Cs₂FeO(AsO₄) (Ama2); HSE06; Heyd–Scuseria–Ernzerhof (HSE06) energy gap Eg: 4.19 eV
HfOsAl2 (Fm-3m); r²SCAN; density ρ: 11.25 g/cc; cohesive energy: 5.74 eV per atom; DOS at the Fermi level: 0.44 per eV per atom
Ca₃V₂O₈ (R3̄m); r²SCAN; net spin moment: 0.00 Bohr magnetons per atom
cubic perovskite NaMgF₃; AFQMC on cohesion (against r2SCAN); ΔE_coh (AFQMC − DFT): 0.04 eV per atom
K2AlF5·H2O (Cmcm); r²SCAN; formation energy from the elements: -2.85 eV per atom
VMn₂Co₃As₃ (Pmmn); r²SCAN; density ρ: 7.61 g/cc; decomposition energy (negative if stable): 42 meV/atom; cohesive energy: 4.10 eV per atom; DOS at the Fermi level: 0.43 per eV per atom
Cu₂WS₄ (P4̄2m); HSE06; theoretical energy gap: 2.17 eV [measured: Cu2WS4 (I-42m): band gap = 2.1 eV (powder, diffuse reflectance)]
N₃S₄Cl (P2₁/m); r2SCAN+D4; theoretical direct gap Eg^dir: 1.94 eV
Li₂CoW₂O₈ (P1̄); r2SCAN+U; density ρ: 6.95 g/cc; decomposition energy (negative if stable): -9 meV/atom
rock-salt CaSe (Fm3̄m); r2SCAN+rVV10; density ρ: 3.83 g/cc; decomposition energy (negative if stable): -394 meV/atom; cohesive energy: 4.79 eV per atom [measured: density = 3.82 g/cm³, cohesive energy = 776 kJ/mol (heats of formation)]
CaAuIn (Pnma); GGA-PBE; density ρ: 7.92 g/cc; decomposition energy (negative if stable): -38 meV/atom; cohesive energy: 3.10 eV per atom; DOS at the Fermi level: 0.458 per eV per atom
TlFeO2 (R32); HSE06; net spin moment: 0.00 Bohr magnetons per atom
Li2Co2SnS5 (C2); r²SCAN; largest altermagnetic splitting between spin-up and spin-down bands: 0.24 eV; mean altermagnetic spin-splitting energy ⟨ΔE⟩: 0.035 eV; stabilization energy of the best altermagnetic state over the best non-altermagnetic state: 5.8 meV per magnetic atom
β-MgC₂O₄·2H₂O (Fddd); r2SCAN+D3; density ρ: 1.93 g/cc; decomposition energy (negative if stable): 39 meV/atom
γ-Ag₃SI; HSE06; theoretical direct gap Eg^dir: 1.97 eV [measured: Ag3SI (α, Im-3m): optical gap = 1.47 eV (298 K, quenched, photoacoustic spectroscopy)]
CrO(OH) (Pnma); r2SCAN+rVV10; theoretical direct gap Eg^dir: 2.72 eV
Ca₃Au₃Sb₄ (I4̄3d); GGA-PBE; mean atomic volume: 26.2 Å³/atom
Mg₂VO₃ (C2/m), start: HSE06; spin-polarised G₀W₀@HSE06; separation between the conduction band edge and the lowest unoccupied d level in G₀W₀ starting from HSE06: 1.34 eV
Co3V2O8 (R-3m), transition: Curie; r2SCAN+U fit to orders, Monte Carlo; Curie temperature from exchange parameters fitted to energies of magnetic configurations: 13 K
AgPI₂F₆ (P2/m); r²SCAN; density ρ: 4.09 g/cc; decomposition energy (negative if stable): 0 meV/atom; cohesive energy: 3.36 eV per atom
CeZr₄N₅ (R3̄m); r²SCAN; density ρ: 7.51 g/cc; cohesive energy: 6.98 eV per atom; DOS at the Fermi level: 0.45 per eV per atom
CrO₃ (Cm); r2SCAN+rVV10; mean atomic volume: 12.6 Å³/atom [measured: CrO3 (Ama2): volume = 14.71 Å³/atom (diffraction)]
AgBiO₂ (C2/c), without spin polarization; r²SCAN; mean atomic volume: 19.1 Å³/atom
RaYCuSe₃ (Cmcm); r²SCAN; density ρ: 6.35 g/cc; decomposition energy (negative if stable): -58 meV/atom; cohesive energy: 4.66 eV per atom